Simulation summary

Pd₃Pt (P6₃/mmc) was studied in r2SCAN, where its density of states within about 0.2 eV of the Fermi level equals 1.977 states/eV per atom.
Ga3B3N4P2 (P3m1) was studied in rev-vdW-DF2, where its density of states within about 0.4 eV of the Fermi level equals 0.101 states/eV per atom.
RbVP2O8 (C2/m) was studied in HSE06, where its volume equals 14.8 Å³/atom. In experiments on RbVP2O8 (P21/c), the volume is 14.31 Å³/atom (diffraction).
Within r²SCAN+D3(BJ), Sb₄Se₃ (R3̄m) (+1.5% equibiaxial strain in (0001)) (remark: doubtful: the gap is so narrow that the bands may be crossed or inverted) is found to have a computed smallest direct gap of 0.077 eV.
Within PBEsol, CdSc₂O₄ (Fd3̄m) (at 4 GPa) is found to have an elastic constant C44 of 75.53 GPa, a Poisson's ratio (Hill average) of 0.354, a longitudinal speed of sound in a polycrystal of 6.986 km/s, a transverse speed of sound in a polycrystal of 3.317 km/s and an elastic Debye temperature of 477.3 K.
tantalum diselenide (TaSe₂) (Fmm2) (+1% equibiaxial strain in (010)) was studied in HSE06+D3(BJ), where its volume equals 21.1 Å³/atom. Experimentally, unstrained TaSe2 (P63/mmc) has a volume of 21.67 Å³/atom (diffraction).
In₃Ga₃PSb₅ (Pm) (ε_[001] = +2.4%, uniaxial) was studied in r²SCAN+D4, where its computed band gap equals 0.00 eV.
Within r²SCAN+rVV10, Ge4SeTe3 (Pm) (+0.8% uniaxial strain along [100]) (remark: doubtful: the gap is so narrow that the bands may be inverted) is found to have a hole mass (harmonic mean over directions) of 0.116 m_e.
Within PET-OMat-S (machine-learned potential), Na₂LiCoH₆ (Fm3̄m) is found to have a volume of 8.8 Å³/atom.
Within WC, FePt3 (P4/mmm) (remark: not the ground state; doubtful) is found to have a magnetocrystalline anisotropy (positive for an easy axis) of 0.811 meV/atom and a magnetocrystalline anisotropy per volume (positive for an easy axis) of 9.043 MJ/m³. In experiments on FePt3 (chemically disordered, Fm-3m), the magnetic anisotropy constant is 0.006 MJ/m³ (film, uniaxial Ku, disordered by ion irradiation).
Ba3Pd2Zn2 (Immm) was studied in PET-OMat-S (machine-learned potential), where its lowest optical phonon at the zone centre (negative if imaginary) equals 42.70 cm⁻¹.
ordered Sr₀.₂₅Ca₀.₇₅O₃ (C2) was studied in r2SCAN, where its reflectance at 589 nm equals 8.399 %, its refractive index at 589 nm equals 1.816, its extinction coefficient at 589 nm equals 0.000, its refractive index at 193 nm equals 1.732 and its extinction coefficient at 193 nm equals 0.320.
Within HSE06, TiGeO₄ (I4₁/amd) (same cell size and shape as ZrGeO₄) is found to have a computed band gap of 3.88 eV.
Within HSE06, Nb₂CoAl₄ (Cm) is found to have a volume of 15.6 Å³/atom.
CaPd₂GeSi (P4/nmm) was studied in r²SCAN+rVV10, where its density of states within about 0.2 eV of the Fermi level equals 0.424 states/eV per atom.
Zr₅In₃ (Cmmm) was studied in HSE06, where its volume equals 22.2 Å³/atom.
CIN (R3m) was studied in r²SCAN+D4, where its computed band gap equals 4.68 eV.
Within r2SCAN, YGa₃ (Pm3̄m) (biaxially strained by -3% in the (001) plane, cell otherwise fixed) (remark: doubtful) is found to have a mean Fermi velocity of 7.512 10⁵ m/s.
Within PBEsol+DMFT, Cd₂In₃MnS₈ (R3̄m) (same cell size and shape as Mg₂In₃MnS₈) is found to have a largest lasting moment of a d shell in the paramagnet of 3.885 μB and a largest instantaneous moment of a d shell of 4.020 μB.
Within HISS, MnCo₃ (P6₃/mmc) (same cell size and shape as WCo₃) is found to have a computed band gap of 0.00 eV.
Fe₃IrSi₄ (R3) was studied in HSE06 (remark: doubtful), where its energy of formation equals -0.29 eV/atom.
C₂H₁₂N₁₂O₄ (C2/c) (at 1 GPa) was studied in HSE06+D3, where its lattice constant a equals 20.21 Å, its lattice constant b equals 4.207 Å, its lattice constant c equals 14.78 Å, its density equals 1.704 g/cm³, its mean distance to the nearest neighbour equals 1.131 Å and its shortest distance from O to its first shell of neighbours equals 0.985 Å. Measurements on C2H12N12O4 (C2/c) find a = 20.62, b = 4.31, c = 15.051 Å (173 K, X-ray diffraction, on the paper's own axes).
Ta2O5 (C2/m) (at 6 GPa) was studied in PBEsol, where its median energy of the optical transitions equals 6.542 eV.
InPd₂SnBi (C2/m) was studied in PBEsol, where its volume equals 22.1 Å³/atom.
PdAu₄Ag (F4̄3m) was studied in PBEsol, where its volume equals 17.9 Å³/atom.
Within PET-OMAD-S (machine-learned potential), ZrGaAl₂ (I4/mmm) is found to have a lowest optical phonon at the zone centre (negative if imaginary) of 86.94 cm⁻¹.
Within MS-B86bl, La₂VNiO₆ (R3̄) (remark: not the ground state) is found to have a largest spin moment on one atom of 1.603 μB.
SrCa4Bi2O2 (Pmm2) was studied in TPSSh, where its computed band gap equals 1.11 eV.
Within r2SCAN, Na₂PbSnO₄ (P6̄m2) is found to have a volume of 16.0 Å³/atom.
Fe₂PtPd₃Rh₂ (Pmmm) was studied in PET-OMat-S (machine-learned potential) (remark: without LO-TO splitting), where its top optical phonon equals 218 cm-1.
Sr₂CaPBi (P4/mmm) was studied in SOGGA, where its computed band gap equals 0.00 eV.
Within r2SCAN, NaLiV2Se3S (C2/m) (-1.5% biaxial strain in the (001) plane) is found to have a hole mass (harmonic mean over directions) of 1.151 m_e, an energy relative to the unstrained cell of 3.921 meV/atom and a mean in-plane stress, positive in tension of -2.493 GPa.